DFT results

Q: What does hybrid DFT (HSE06) give for a S_O center (next to 4 La) in SnLa2O5 (space group Pbam) (1/20 substitution)?
A: The calculated largest energy gap near the Fermi level is 2.934 eV and the calculated occupied-unoccupied gap is 2.934 eV.

Task: estimate the DFT (r2SCAN) result for Cr2V (space group I4/mmm).
Answer: heat of formation 0.08 eV per atom

Task: estimate the DFT (r2SCAN) result for AlAg7 (100) (space group I4/mmm) (10.1-Å-thick slab).
Answer: surface energy γ 1.07 J m⁻²

Task: estimate the r²SCAN+SOC result for the (11-20) surface of W2TiSiC4 (space group P3m1) (6.4 Å film) (remark: doubtful: it includes the strain energy of another functional's geometry).
Answer: surface energy γ 1.52 J m⁻²

Q: What does hybrid DFT (HSE06) give for YSc2Ga3N6 (space group C2/m)?
A: The calculated largest energy gap near the Fermi level is 2.591 eV and the calculated occupied-unoccupied gap is 2.591 eV.

Q: What does r²SCAN+rVV10 give for Al4GaP2As3 (100) (space group I-4m2) (7.9-Å-thick slab)?
A: The conduction band minimum below the vacuum level is 4.21 eV.

Q: What does DFT (r2SCAN) give for a (100) thin film of AlCo2Ti (around 9 Å in thickness, indices relative to the ordered structure's axes, outermost Al exchanged for Ni) (remark: doubtful: the cells may be in different spin or electronic states, so their differences needn't come from the stated change)?
A: The workfunction is 3.99 eV.

Task: estimate the PET-MAD-S 1.6 (machine-learned potential) result for ZnAg2Ca3 (space group P4/mmm).
Answer: heat of formation -0.27 eV per atom

Q: What does rMS-RPBEl give for PdY2As2 (11-20) (space group P63mc) (4.2-Å-thick slab)?
A: The conduction band minimum below the vacuum level is 3.35 eV.

Task: estimate the hybrid DFT (HSE06) result for the (11-20) surface of Cd3HgS2Te2 (space group P3m1) (6.5 Å film).
Answer: conduction band minimum below the vacuum level 3.67 eV

Task: estimate the r²SCAN+SOC result for a neutral H interstitial in Cd5ZnTe6 (space group Pm) (24-atom cell, from the pure elements) (remark: doubtful: it includes the strain energy of another functional's geometry).
Answer: ΔEf 1.86 eV

Q: What does HISS give for ZrCuSn (space group P31m)?
A: The electronic density of states near the Fermi level (within about 0.4 eV) is 0.320 states/eV per atom.

Task: estimate the DFT (r2SCAN) result for a neutral V_Cu center (next to 4 Co, 6 Cu and 2 Ni) in Cu4NiCo3 (space group Amm2) (periodic cell with 32 atoms).
Answer: average outward displacement of the defect's nearest neighbors -0.034 Å and largest displacement of a host atom 0.053 Å

Q: What does BEEF-vdW give for a neutral V_Y center (site 3 of 3) in Sc4Y5Mg (space group P4/mmm) (40-site supercell, all Δμ = 0 relative to the elemental phases) (remark: doubtful: it includes the strain energy of another functional's geometry)?
A: The ΔEf is 1.82 eV.

Task: estimate the BLYP result for a Ti_Ta center (10-fold site) in Ta2Si (space group Pnma) (1/16 substitution).
Answer: electronic density of states near the Fermi level (within about 0.4 eV) 0.356 states/eV per atom

Task: estimate the r²SCAN+D3(BJ)-ATM result for GaInSe3 (010) (space group Cc) (11.9-Å-thick slab).
Answer: ionization potential 6.03 eV

Q: What does r²SCAN+rVV10 give for a Nb_Mo center in MoW2Te6 (space group P-6m2) (1/4 substitution) (remark: doubtful)?
A: The c-axis length is 21.97 Å.

Q: What does DFT (r2SCAN) give for LuCsTe2 (11-20) (space group P63/mmc) (8.8-Å-thick slab)?
A: The surface energy γ is 0.36 J m⁻².

Q: What does hybrid DFT (HSE06) give for Al5Ni2La (010) (space group Immm) (7.0-Å-thick slab)?
A: The calculated band gap is 0.00 eV.

Experiment gives undoped SnCaO3 (R-3) a band gap of 4.4 eV (powder, optical absorption).
Q: What does DD-RSH-CAM give for a Pd_Sn center in ilmenite-type SnCaO3 (1/8 substitution)?
A: The calculated largest energy gap near the Fermi level is 6.015 eV and the calculated occupied-unoccupied gap is 6.015 eV.

Q: What does rVV10 give for Sn2TeS6 (space group P-31m)?
A: The average volume per atom is 24.3 Å³/atom.

Q: What does DFT (r2SCAN) give for a Pb_Si center in Cu2HfSi2 (space group I4/mmm) (1/10 substitution)?
A: The unit cell dimension a is 3.752 Å, the c-axis length is 10.41 Å, the mean dopant–neighbour distance over the 5 closest atoms is 2.566 Å and the ΔV/V (per-atom volumes) is 4.502 %.

Task: estimate the hybrid DFT (HSE06) result for a Ge_Al center (site 4 of 4) in Al4In3As4Sb3 (space group Cm) (1/12 substitution).
Answer: calculated largest energy gap near the Fermi level 0.232 eV and calculated occupied-unoccupied gap 0.000 eV

Q: What does MACE-MPA-0 (machine-learned potential) give for a Sc_Y center (10-fold site) in Pd2Y3 (space group R-3) (1/18 substitution)?
A: The substitution energy is 0.07 eV.

Task: estimate the r²SCAN+rVV10 result for the (010) surface of LaO2 (space group Immm) (13.2 Å film).
Answer: ionization potential 4.99 eV

Task: estimate the DFT (r2SCAN) result for SnAgPd4 (100) (space group C2/m) (4.2-Å-thick slab).
Answer: surface energy γ 1.54 J m⁻²

Q: What does DFT (LDA) give for ZrSc2YSb2 (100) (space group I4mm) (8.3-Å-thick slab)?
A: The calculated band gap is 0.00 eV.

Q: What does SevenNet-l3i5 (machine-learned potential) give for Sr2SiO4 (100) (space group P21/m) (10.4-Å-thick slab)?
A: The surface energy γ is 0.65 J m⁻².

Q: What does r²SCAN+rVV10 give for Ti2HfTe6 (space group P-31m) (remark: doubtful: it includes the strain energy of another functional's geometry)?
A: The ΔH_mix relative to TiTe2 (P-3m1) and HfTe2 (P-3m1) is 9.235 meV per atom.

Task: estimate the hybrid DFT (HSE06) result for WTa8 (100) (space group I4/mmm) (19.6-Å-thick slab).
Answer: workfunction 3.76 eV

Q: What does rev-vdW-DF2 give for ordered Ta0.25Nb0.75Se2 (space group R3m)?
A: The average volume per atom is 21.9 Å³/atom.

Task: estimate the MACE-MPA-0 (machine-learned potential) result for MgCdZn2O4 (space group I-4m2) (remark: without LO-TO splitting).
Answer: top zone-centre optical mode 475 cm-1